DFT results

formula, space group, case, method, remark, result, experiment
chromium vanadate, #31, -, DFT-PBEsol, -, electronic DOS in a window of about ±0.4 eV centered on the Fermi energy 0.475 states/eV per atom; largest atomic spin magnetic moment 1.766 μB, "CrVO4 (Cmcm): ordered moment 2.1 μB (for Cr, 4.2 K)"
HfTi2W3N6, #156, -, r2SCAN+SOC, -, electronic DOS in a window of about ±0.4 eV centered on the Fermi energy 0.358 states/eV per atom, -
ordered ZnSe0.5Te0.5, #47, -, DFT (r2SCAN), doubtful, electronic DOS in a window of about ±0.4 eV centered on the Fermi energy 0.274 states/eV per atom, -
HfZr5N6, #12, ε_biax = -0.75% in the (010) plane, DFT-PBEsol, -, electronic DOS in a window of about ±0.4 eV centered on the Fermi energy 0.307 states/eV per atom; strain energy Es 2.279 meV atom⁻¹; average of the two in-plane principal stresses (tension taken as positive) -3.972 GPa, -
NaNb4O5F, #123, ε_biax = -1% in the (001) plane, SCAN, -, electronic DOS in a window of about ±0.4 eV centered on the Fermi energy 0.197 states/eV per atom, -
NbW3Se8, #44, ε_biax = -2% in the (010) plane, PBE+D3(BJ), doubtful, electronic DOS in a window of about ±0.4 eV centered on the Fermi energy 0.285 states/eV per atom, -
TiPt3SSe7, #6, at 3 gigapascals, PBE+D3(BJ), doubtful, electronic DOS in a window of about ±0.4 eV centered on the Fermi energy 0.265 states/eV per atom, -
Ti2HfCN2, #12, -, DFT-PBEsol, -, electronic DOS in a window of about ±0.4 eV centered on the Fermi energy 0.330 states/eV per atom; energy difference ΔE with respect to the Imm2 ordered configuration -3.270 meV atom⁻¹, -
cobalt disulfide, #205, magnetic ordering: ferromagnetic, DFT (r2SCAN), -, electronic DOS in a window of about ±0.4 eV centered on the Fermi energy 0.334 states/eV per atom; spin polarization ratio near the Fermi energy 91.15 %; largest atomic spin magnetic moment 0.940 μB, "CoS2 (Pa-3): ordered moment 0.85 μB (for Co, neutron diffraction)"
Sn5Cd3O8, #99, lattice parameters set to Sn5Zn3O8 values, rev-vdW-DF2, -, electronic DOS in a window of about ±0.4 eV centered on the Fermi energy 0.236 states/eV per atom, -
TaW2ReS8, #187, -, DFT (LDA), -, electronic DOS in a window of about ±0.4 eV centered on the Fermi energy 0.386 states/eV per atom; largest atomic spin magnetic moment 0.006 μB, -
Pt7NiGe2Si6, #6, -, PW91, -, electronic DOS in a window of about ±0.4 eV centered on the Fermi energy 0.263 states/eV per atom, -
Ni7Al2Ge2, #187, ε_biax = -2.25% in the (0001) plane, DFT-PBEsol, -, electronic DOS in a window of about ±0.4 eV centered on the Fermi energy 0.483 states/eV per atom; strain energy Es 17.60 meV atom⁻¹; average of the two in-plane principal stresses (tension taken as positive) -10.85 GPa, -
Hf2SSeTe2, #156, "P3m1-ordered, unlike-pair fraction 30%", r2SCAN+rVV10, -, electronic DOS in a window of about ±0.4 eV centered on the Fermi energy 0.189 states/eV per atom, -
MnFe2Ni3, #51, +0.75% uniaxial deformation along [001], DFT-PBE, -, electronic DOS in a window of about ±0.4 eV centered on the Fermi energy 1.028 states/eV per atom; spin polarization ratio near the Fermi energy -10.57 %; largest atomic spin magnetic moment 2.652 μB; strain energy Es 0.309 meV atom⁻¹; uniaxial stress σ (positive in tension) 1.340 GPa, -
ordered Nb0.75Ta0.25O2, #65, -, optB88-vdW, -, electronic DOS in a window of about ±0.4 eV centered on the Fermi energy 0.403 states/eV per atom, -
HfNbAl3C4, #187, -, DFT-PBEsol, -, electronic DOS in a window of about ±0.4 eV centered on the Fermi energy 0.143 states/eV per atom, -
TiWAlC, P-6m2, P-6m2 order with 0% unlike pairs, DFT (LDA), -, electronic DOS in a window of about ±0.4 eV centered on the Fermi energy 0.416 states/eV per atom; energy difference ΔE with respect to the P-3m1 ordered configuration 18.57 meV atom⁻¹, -
Ti2Pt3Se10, #164, ε_biax = -2.4% in the (0001) plane, PBE+D3(BJ), -, electronic DOS in a window of about ±0.4 eV centered on the Fermi energy 0.298 states/eV per atom; strain energy Es 11.51 meV atom⁻¹; average of the two in-plane principal stresses (tension taken as positive) -3.640 GPa, -
aluminum monoxide, #216, -, PBEsol+U, -, electronic DOS in a window of about ±0.4 eV centered on the Fermi energy 0.371 states/eV per atom, -
VCo3Si8, #65, -, DFT-PBEsol, -, electronic DOS in a window of about ±0.4 eV centered on the Fermi energy 0.498 states/eV per atom, -
ZrMo5N6, #12, -, SCAN, -, electronic DOS in a window of about ±0.4 eV centered on the Fermi energy 0.368 states/eV per atom, -
Co3Ni2Si10, #12, -, DFT (r2SCAN), -, electronic DOS in a window of about ±0.4 eV centered on the Fermi energy 0.206 states/eV per atom, -
delta-dinickel silicide, -, +1% uniaxial deformation along [001], DFT-PBEsol, -, electronic DOS in a window of about ±0.4 eV centered on the Fermi energy 0.420 states/eV per atom; strain energy Es 0.745 meV atom⁻¹, -
Pb3Hg3S2Se4, #99, -, SCAN, doubtful, electronic DOS in a window of about ±0.4 eV centered on the Fermi energy 0.201 states/eV per atom, -
Ti5SnP6, #12, -, DFT-PBE, -, electronic DOS in a window of about ±0.4 eV centered on the Fermi energy 0.526 states/eV per atom, -
Nb2TiMoO8, Pmmm, -, DFT-PBE, -, electronic DOS in a window of about ±0.4 eV centered on the Fermi energy 0.490 states/eV per atom; spin polarization ratio near the Fermi energy 16.12 %; largest atomic spin magnetic moment 0.672 μB, -
AlZrTaC3, C2/c, -, DFT-PBE, -, electronic DOS in a window of about ±0.4 eV centered on the Fermi energy 0.201 states/eV per atom; energy difference ΔE with respect to the Imm2 ordered configuration 6.894 meV atom⁻¹, -
Re4S5Se3, P3m1, -, optB88-vdW, -, electronic DOS in a window of about ±0.4 eV centered on the Fermi energy 0.751 states/eV per atom, -
W3NbSe6Te2, P3m1, -, DFT-PBE, -, electronic DOS in a window of about ±0.4 eV centered on the Fermi energy 0.213 states/eV per atom, -
Hf5NbCN5, #156, at 4 gigapascals, DFT (r2SCAN), -, electronic DOS in a window of about ±0.4 eV centered on the Fermi energy 0.286 states/eV per atom, -
ordered Hf0.5Ti0.5O, #150, -, DFT (LDA), -, electronic DOS in a window of about ±0.4 eV centered on the Fermi energy 0.148 states/eV per atom, -